Simulation summary

formula & symmetry & theory & volume [Å³/atom] & experiment \\
\hline
rutile TaO$_2$ & P4$_2$/mnm & SevenNet-0 (machine-learned potential) & 12.0 & TaO2 (I41/a): volume 11.31 Å³/atom (diffraction) \\